Simulation summary

kappa-aluminum oxide was studied in r2SCAN, where its enthalpy of formation equals -3.28 eV atom⁻¹. Experimentally, it has a formation enthalpy of -1662 kJ/mol (κ, 298.15 K).
pyrite-type nickel(II) fluoride was studied in r2SCAN, where its enthalpy of formation equals -2.21 eV atom⁻¹. When NiF2 (P42/mnm) is measured, the formation enthalpy is -651.4 kJ/mol (298 K).
triclinic NaMo2O4 (space group #2) was studied in r2SCAN, where its enthalpy of formation equals -2.05 eV atom⁻¹.
K3Co4As4 (space group I-43m) was studied in r2SCAN, where its enthalpy of formation equals -0.19 eV atom⁻¹.
monoclinic tantalum diantimonide (space group #12) was studied in r2SCAN, where its enthalpy of formation equals -0.18 eV atom⁻¹.
hexagonal Ti2Nb2V3Zn5 (space group #187) was studied in PBEsol, where its enthalpy of formation equals -0.14 eV atom⁻¹.
Within r2SCAN+D4, rhombohedral Bi3Se4 (space group #166) is found to have an enthalpy of formation of -0.34 eV atom⁻¹. Measurements on it find a formation enthalpy of -204.5 kJ/mol (powder, 298 K, EMF of concentration cells).
cubic Ru2NbIn (space group #225) was studied in r2SCAN+rVV10, where its enthalpy of formation equals -0.38 eV atom⁻¹.
orthorhombic cesium metavanadate (space group #57) was studied in r2SCAN, where its enthalpy of formation equals -2.56 eV atom⁻¹.
Within r2SCAN, orthorhombic BaHfInP3 (space group #63) is found to have an enthalpy of formation of -0.93 eV atom⁻¹.
Within r2SCAN, hexagonal IrPt2 (space group #194) is found to have an enthalpy of formation of 0.09 eV atom⁻¹.
Within r2SCAN, Ti3B2C2 (space group R-3m) is found to have an enthalpy of formation of -1.03 eV atom⁻¹.
Within r2SCAN+rVV10, cubic TeSe2O6 (space group #205) is found to have an enthalpy of formation of -0.79 eV atom⁻¹.
monoclinic CoSnNb2O8 (space group #12) was studied in r2SCAN+U, where its enthalpy of formation equals -2.45 eV atom⁻¹.
Within HSE06, tetragonal MgZnBe2S4 (space group #82) is found to have an enthalpy of formation of -1.20 eV atom⁻¹.
Within r2SCAN, rhombohedral CaNb2CN2 (space group #166) is found to have an enthalpy of formation of -1.09 eV atom⁻¹.
Within r2SCAN+rVV10, monoclinic Sr3SnI2 (space group #12) is found to have an enthalpy of formation of -1.34 eV atom⁻¹.
trigonal HgCd2Pt3Te6Cl6 (space group #162) was studied in r2SCAN+rVV10, where its enthalpy of formation equals -0.80 eV atom⁻¹.
Within r2SCAN, Mo4TcSiB2 (space group I4/mcm) is found to have an enthalpy of formation of -0.40 eV atom⁻¹.
Within r2SCAN, cubic indium(I) chloride (space group #215) is found to have an enthalpy of formation of -0.93 eV atom⁻¹. Measurements on InCl (P213) find a formation enthalpy of -44.5 kcal/mol (298 K).
rhombohedral SnF3 (space group #167) was studied in r2SCAN+rVV10, where its enthalpy of formation equals -2.46 eV atom⁻¹.
Within HSE06, anti-La2O3-type magnesium nitride is found to have an enthalpy of formation of -0.65 eV atom⁻¹. As measured, Mg3N2 (Ia-3) has a formation enthalpy of -110.24 kcal/mol (298.15 K).
Within r2SCAN, trigonal Pt7Al3O6 (space group #156) is found to have an enthalpy of formation of -1.59 eV atom⁻¹.
orthorhombic CsXeF5 (space group #62) was studied in r2SCAN+rVV10, where its enthalpy of formation equals -1.51 eV atom⁻¹.
Ge9Te (space group Cmc21) was studied in rev-vdW-DF2, where its enthalpy of formation equals 0.03 eV atom⁻¹.
Within r2SCAN, B2 ScCo is found to have an enthalpy of formation of -0.30 eV atom⁻¹.
Within r2SCAN, tetragonal MgHfN2 (space group #141) is found to have an enthalpy of formation of -1.68 eV atom⁻¹.
Within r2SCAN+rVV10, orthorhombic Ga3Al6Sb5As4 (space group #44) is found to have an enthalpy of formation of -0.36 eV atom⁻¹.
cubic NaTlMg6S8 (space group #225) was studied in r2SCAN, where its enthalpy of formation equals -1.39 eV atom⁻¹.
Within r2SCAN+rVV10, monoclinic CuAlGe2N4 (space group #7) is found to have an enthalpy of formation of -0.50 eV atom⁻¹.
Within HSE06, trigonal Na2BaS2 (space group #164) is found to have an enthalpy of formation of -1.62 eV atom⁻¹.
Within r2SCAN+rVV10, tetragonal NaCuAl2Te4 (space group #121) is found to have an enthalpy of formation of -0.52 eV atom⁻¹.